- orthorhombic Zr2VGe6 (C222, orthorhombic): PBEsol+DMFT largest lasting moment of a d shell in the paramagnet 0.261 μB, largest instantaneous moment of a d shell 1.946 μB, mass enhancement of the quasiparticles 1.131
- coesite (silicon(IV) oxide) (C2/c, monoclinic), biaxial ε∥ = -1.6%, (010) plane: DSH theoretical band gap 10.26 eV [measured: unstrained SiO2 (quartz, P3121): band gap 9.0 eV (approximate)]
- tetragonal Cr8Co (I4/mmm, tetragonal): MEAM (force field) volume 11.7 Å³ per atom
- Pt2Cu3Al2 (R3m): PET-OMAD-S (machine-learned potential) shear modulus (Hill average) 62.36 GPa, Young's modulus (Hill average) 165.6 GPa, elastic constant C11 246.1 GPa, elastic constant C12 124.5 GPa, elastic constant C13 98.43 GPa, elastic constant C33 306.5 GPa
- cubic NaBaHfNbO6 (F-43m, cubic): PBEsol Poisson's ratio (Hill average) 0.259, longitudinal speed of sound in a polycrystal 6.985 km/s, transverse speed of sound in a polycrystal 3.982 km/s, elastic Debye temperature 555.9 K
- tetragonal MgZr2ScRu2 (I4mm, tetragonal): r²SCAN lattice constant a 4.636 Å, lattice constant c 21.01 Å, density 6.677 g/cm³, mean distance to the nearest neighbour 2.834 Å
- orthorhombic Ta3W13 (Amm2, orthorhombic), at p = 7.5 GPa: PET-OMAD-S (machine-learned potential) volume 15.6 Å³ per atom
- alpha-TiAu: PET-OMat-S (machine-learned potential) volume 17.1 Å³ per atom [measured: TiAu (Pm-3m): volume 17.23 Å³/atom (diffraction)]
- ScPt2Ga7 (I4/mmm), +2.4% biaxial strain in the (110) plane, other dimensions held: r²SCAN (remark: doubtful) energy relative to the unstrained cell 14.09 meV/atom
- tetragonal BaCuAg2In (I4mm, tetragonal), uniaxial [001] strain of +3%, laterally clamped: PET-OMat-S (machine-learned potential) energy relative to the unstrained cell 3.450 meV/atom, uniaxial stress, positive in tension 1.434 GPa
- monoclinic ordered Cs1.5K1.5H2F (C2, monoclinic): SevenNet-0 (machine-learned potential) formation energy -0.96 eV per atom
- tetragonal Mo2Cu3 (P4/nmm, tetragonal): PET-OMat-S (machine-learned potential) lowest optical phonon at the zone centre (negative if imaginary) 29.49 cm⁻¹
- hexagonal PuGa2 (P6/mmm, hexagonal), biaxial ε∥ = +2.25%, (11-20) plane: PBEsol+SOC net magnetic moment 1.66 μB per atom
- Hf3Ge2 (P4/mbm), -2.4% biaxial strain in the (001) plane: SG4 density of states within about 0.2 eV of the Fermi level 0.667 states/eV per atom, energy relative to the unstrained cell 17.60 meV/atom, mean in-plane stress, positive in tension -6.684 GPa
- In3Al2P2Sb3 (R3m): PBEsol volume 28.7 Å³ per atom
- rhombohedral Li2ReSe3 (R-3c, rhombohedral): N12 density of states within about 0.4 eV of the Fermi level 0.518 states/eV per atom
- cubic Sc3InO (Pm-3m, cubic): SevenNet-0 (machine-learned potential) lowest optical phonon at the zone centre (negative if imaginary) 73.35 cm⁻¹
- wurtz-stannite CZGeSe, biaxial ε∥ = -0.8%, (100) plane: PET-OMAD-S (machine-learned potential) energy relative to the unstrained cell 1.005 meV/atom, mean in-plane stress, positive in tension -0.934 GPa
- trigonal HfSnS2Te2 (P-3m1, trigonal): r2SCAN+D3(BJ) formation energy -0.75 eV per atom
- PdAuGa2 (P4/mmm): SevenNet-l3i5 (machine-learned potential) (remark: doubtful: it relaxed to a cell whose proportions differ from the given one's by over 8%) elastic constant C11 115.0 GPa, elastic constant C12 106.5 GPa, elastic constant C13 110.8 GPa, elastic constant C33 155.8 GPa, elastic constant C44 -1.55 GPa
- β-gallium monoselenide (P6_3/mmc, hexagonal), ε_[0001] = +0.5%, uniaxial: LDA median energy of the optical transitions 4.449 eV
- tetragonal Zr8Ni (I4/mmm, tetragonal): r²SCAN volume 21.4 Å³ per atom
- Li3AsO4 (P-43n): PBEsol mean electron effective mass 0.57 electron masses
- tetragonal CuAuInAlTe4 (I-4, tetragonal), biaxial ε∥ = -1.6%, (110) plane: HSE06 lattice constant a 6.211 Å, lattice constant c 12.31 Å, density 6.387 g/cm³, mean distance to the nearest neighbour 2.626 Å, shortest distance from Au to its first shell of neighbours 2.717 Å, longest distance from Au to its first shell of neighbours 2.729 Å
- monoclinic CdGa4Sb4Se (Cm, monoclinic): B3LYP theoretical band gap 0.91 eV
- rhombohedral Li3AgAl4O8 (R-3m, rhombohedral): r2SCAN+D4 (remark: without LO-TO splitting) highest zone-center phonon frequency 807 cm⁻¹
- tetragonal SrPdSe (I4_1md, tetragonal): PET-OMat-S (machine-learned potential) (remark: without LO-TO splitting) highest zone-center phonon frequency 182 cm⁻¹
- tetragonal U2RhCd8 (P4/mmm, tetragonal): HSE06 theoretical band gap 0.00 eV
- tetragonal carbon ditelluride (P4_2/mnm, tetragonal): r2SCAN+D3(BJ) formation energy 1.14 eV per atom
- monoclinic HfTaS2Se2 (C2/m, monoclinic), biaxial ε∥ = -0.75%, (100) plane: HSE06+D3(BJ) theoretical band gap 0.00 eV
- tetragonal LiNi2Al (P4/mmm, tetragonal): LDA density of states within about 0.2 eV of the Fermi level 0.405 states/eV per atom, mean Fermi velocity 4.939 10⁵ m/s
- PbCoS2 (P4/nmm), no spin: r²SCAN density of states within about 0.4 eV of the Fermi level 0.561 states/eV per atom